- CaH2O2, two-dimensional structure, +1.5% in-plane biaxial strain: DFT (LDA) calculated direct band gap 4.441 eV
- GaGe2SbSe5 (P3m1): DFT-PBE (remark: doubtful: the gap is so narrow that the bands may be crossed or inverted) calculated direct band gap 0.383 eV
- ordered Ge0.5Si2.5N4 (I-4), (110) plane strained biaxially by -2%: HSE06@PBE calculated direct band gap 5.400 eV
- CdI2-type MgI2 (P-3m1): rSCAN calculated direct band gap 4.481 eV
- ordered Sn0.5Ge0.5Si2N4 (Pm), (001) plane strained biaxially by -1.5%: HSE06@PBE calculated direct band gap 4.102 eV
- wurtzite InN (P63mc): HSE03 calculated direct band gap 0.541 eV [expt.: band gap = 0.69 eV]
- SiO2 (Ibam), at p = 8 GPa: PBE+D3(BJ) calculated direct band gap 5.437 eV [expt.: SiO2 (P42/mnm) at ambient pressure: optical gap = 8.75 eV (single crystal, 290 K, optical absorption threshold)]
- Li2P3 (C2/m), at p = 3 GPa: DFT-HSE06 calculated direct band gap 1.466 eV